Computed values

Formula; Symmetry; System; observed; Theory; Remark; Result
SrBiGaO5; C2/c; -; -; r2SCAN + SOC; -; Seebeck coefficient at zero doping and 900 K with 1/τ(E) ∝ DOS(E) -880 μV K⁻¹
Sr3AlO4F; I4/mcm; -; -; r²SCAN; -; "frequency of the most intense IR-active phonon 708 cm-1; maximum IR mode intensity 1151 km/mol; total infrared intensity 4835 km/mol; maximum polar LO phonon wavenumber 824 cm-1"
Zr2ON2; P1; electron transport; -; HSE06 + SOC; -; "Seebeck coefficient α for a doping density of 1e+18/cm³ at 900 K -586 μV K⁻¹; Seebeck coefficient α for a doping density of 1e+19/cm³ at 900 K -389 μV K⁻¹; Seebeck coefficient α for a doping density of 1e+20/cm³ at 900 K -200 μV K⁻¹; Seebeck coefficient α for a doping density of 1e+21/cm³ at 900 K -49 μV K⁻¹"
Li2BaSiSe4; I-42m; -; -; r2SCAN+rVV10; -; "F_vib(50 K) 35 meV per atom; F_vib(100 K) 31 meV per atom; F_vib(200 K) 11 meV per atom; F_vib(298 K) -18 meV per atom; F_vib(600 K) -151 meV per atom; F_vib(1000 K) -386 meV per atom"
Sc2Se3; Fddd; electrons; -; r2SCAN + SOC; The undoped crystal's own electrons and holes change the coefficient by 10 μV/K or more up to 10¹⁸ per cm³ at 900 K, and the second set's often at heavier doping and lower temperature too. Those values hang on the gap, and on giving electrons and holes the same relaxation time. r2SCAN usually makes a gap too narrow. HSE06 gives these bands a gap of 1.30 eV; "Seebeck coefficient α for a doping density of 1e+18/cm³ at room temperature -522 μV K⁻¹; Seebeck coefficient α for a doping density of 1e+19/cm³ at room temperature -326 μV K⁻¹; Seebeck coefficient α for a doping density of 1e+20/cm³ at room temperature -147 μV K⁻¹; Seebeck coefficient α for a doping density of 1e+21/cm³ at room temperature -33 μV K⁻¹"
InGeF7; P21; -; -; r²SCAN; signs depend on the cell's orientation; "electro-optical coefficient r61 -0.41 pm/V; electro-optical coefficient r32 0.23 pm/V; electro-optical coefficient r41 -0.11 pm/V; electro-optical coefficient r12 0.09 pm/V; electro-optical coefficient r63 0.08 pm/V; electro-optical coefficient r52 -0.03 pm/V"
In2Se2S; I41md; -; -; r2SCAN+rVV10; -; V/N 32.9 Å3/atom
ZrNbB4; P6/mmm; -; -; r²SCAN; -; "Drude plasma energy 7.0 eV; rms Fermi velocity 0.90 ×10⁶ m/s; total DOS at the Fermi level (both spins) 0.22 per eV per atom; dimensionless electron–phonon coupling (EPC) strength λ 0.37; λ_tr 0.37; median phonon energy weighted by α_tr²F(ω)/ω 29 meV"
CdI2-type CoBr2; -; T/K = 300; -; r2SCAN+U+rVV10; -; "lattice thermal conductivity along the a axis 4.9 W/m·K; κ_L,b 4.9 W/m·K; phonon thermal conductivity parallel to c 0.82 W/m·K"
thortveitite-type In2Si2O7; -; -; -; r²SCAN; -; "average vibrational frequency of the indium atoms 172 cm-1; average vibrational frequency of the silicon atoms 591 cm-1; average vibrational frequency of the oxygen atoms 501 cm-1"
Rb2FeF5; Pnma; -; -; r2SCAN+U and HSE06; -; "electronic dielectric constant 2.22; ionic contribution to the dielectric constant 4.73; refraction index 1.49; birefringence 0.015; optical reflectivity at photon energies below E_g 0.039; electronic polarizability 9.04 Å³ per formula unit"
SrAg2S2; P-3m1; -; -; r2SCAN + SOC; -; Seebeck coefficient at zero doping and 900 K with 1/τ(E) ∝ DOS(E) -678 μV K⁻¹
AsTeSe2; P1; -; -; r2SCAN+rVV10 and r2SCAN; signs depend on the cell's orientation; "e31 component of the piezoelectric stress tensor -0.01 C/m2; e32 component of the piezoelectric stress tensor -0.09 C/m2; e33 component of the piezoelectric stress tensor -0.04 C/m2; e34 component of the piezoelectric stress tensor -0.07 C/m2; e35 component of the piezoelectric stress tensor -0.08 C/m2; e36 component of the piezoelectric stress tensor -0.04 C/m2"
BaRuSbO6; P312; -; -; r²SCAN; without LO-TO splitting; highest-frequency Γ mode without LO–TO splitting 671 cm-1
Bi2Se3; P-3m1; T/K = 300; Bi2Se3 (R-3m): thermal conductivity = 2.5 W/(m K) (in the basal plane, 300 K), thermal conductivity = 0.024 W/(cm K) (298 K, lattice part); r2SCAN+rVV10; -; "lattice thermal conductivity along the a axis 2.9 W/m·K; κ_L,b 2.9 W/m·K; phonon thermal conductivity parallel to c 0.74 W/m·K"
Mg2ZnP2; P3m1; T/K = 300; -; r²SCAN; -; "grain-interior phonon thermal conductivity parallel to a at 100 nm grain size 1.8 W/m·K; grain-interior phonon thermal conductivity parallel to b at 100 nm grain size 1.8 W/m·K; lattice thermal conductivity along the c axis within a single 100 nm grain 1.1 W/m·K"
Mg2Cr3VS8; R-3m; T/K = 300; -; r²SCAN; -; "lattice thermal conductivity along the a axis 7.2 W/m·K; κ_L,b 7.2 W/m·K; phonon thermal conductivity parallel to c 5.4 W/m·K"
Pb2B2O5; P1; -; -; r²SCAN; -; static dielectric constant κ 13.5
Sn3As4; P-43m; -; -; r2SCAN+rVV10; without LO-TO splitting; highest-frequency Γ mode without LO–TO splitting 227 cm-1
Sr3SbP; Pnma; -; -; r2SCAN+rVV10 and r2SCAN; -; effective LO phonon energy ħω_LO 18 meV
K3V3O8; P-3m1; -; -; r2SCAN+U; -; "distance between the nearest vanadium and oxygen atoms 1.65 Å; distance between the nearest potassium and oxygen atoms 2.57 Å"
C4H5LiO6; P21; -; -; r2SCAN and r2SCAN+rVV10; -; "electronic dielectric constant 2.35; ionic contribution to the dielectric constant 1.63; refraction index 1.53; birefringence 0.109; optical reflectivity at photon energies below E_g 0.044; electronic polarizability 10.8 Å³ per formula unit"
Cd2P3I; C2/c; T/K = 300; -; r²SCAN; -; "grain-interior phonon thermal conductivity parallel to a at 100 nm grain size 1.4 W/m·K; grain-interior phonon thermal conductivity parallel to b at 100 nm grain size 1.4 W/m·K; lattice thermal conductivity along the c axis within a single 100 nm grain 1.7 W/m·K"
double perovskite Sr2HoRuO6; -; -; -; r²SCAN; -; "average self-force constant of Sr 98 N/m; average self-force constant of Ho 269 N/m; average self-force constant of Ru 563 N/m; average self-force constant of O 177 N/m"
ordered SnSe0.2S0.8; C2/m; electron transport; -; HSE06 + SOC; -; "largest ratio of power factor to scattering time at room temperature 20 ×10¹⁰ W/(m K² s); largest ratio of power factor to scattering time at 600 K 38 ×10¹⁰ W/(m K² s); largest ratio of power factor to scattering time at 900 K 59 ×10¹⁰ W/(m K² s)"
Be2GeSiP4; I-4; -; -; r²SCAN; -; "phonon cut-off frequency ν_max 617 cm-1; highest LO phonon frequency at Γ 617 cm-1; first moment of the normalized phonon density of states 360 cm-1; θ_D (from mean phonon frequency) 691 K; largest phonon DOS gap 56 cm-1; E_ZPE 67.0 meV per atom"
NiSi3P4; I-42m; electron transport; -; HSE06 + SOC; -; "Seebeck coefficient α for a doping density of 1e+18/cm³ at 600 K -644 μV K⁻¹; Seebeck coefficient α for a doping density of 1e+19/cm³ at 600 K -447 μV K⁻¹; Seebeck coefficient α for a doping density of 1e+20/cm³ at 600 K -253 μV K⁻¹; Seebeck coefficient α for a doping density of 1e+21/cm³ at 600 K -92 μV K⁻¹"
AtCl3; Cmc21; -; -; r2SCAN+rVV10; -; c_V(298 K) 0.300 J/g·K
BaCo2(PO4)2; P-3; -; -; r2SCAN+U; without LO-TO splitting; highest-frequency Γ mode without LO–TO splitting 1196 cm-1
TiRuRhGa; F-43m; -; -; r²SCAN; without LO-TO splitting; highest-frequency Γ mode without LO–TO splitting 246 cm-1
SrMoO4; P21/c; -; SrMoO4 (I41/a): highest zone-centre phonon = 887 cm⁻¹ (powder, Raman); r²SCAN; without LO-TO splitting; highest-frequency Γ mode without LO–TO splitting 928 cm-1
SrMgSn; Pnma; p-type conduction; -; r2SCAN + SOC; The undoped crystal's own electrons and holes change the coefficient by 10 μV/K or more up to 10¹⁹ per cm³ at 300 K, up to 10²⁰ at 600 K and up to 10²⁰ at 900 K, and the second set's often at heavier doping and lower temperature too. Those values, of which some even have their sign reversed, hang on the overlap, and on giving electrons and holes the same relaxation time. r2SCAN can close a real gap. HSE06 gives these bands no gap; "largest ratio of power factor to scattering time at room temperature 3.3 ×10¹⁰ W/(m K² s); largest ratio of power factor to scattering time at 600 K 9.2 ×10¹⁰ W/(m K² s); largest ratio of power factor to scattering time at 900 K 18 ×10¹⁰ W/(m K² s)"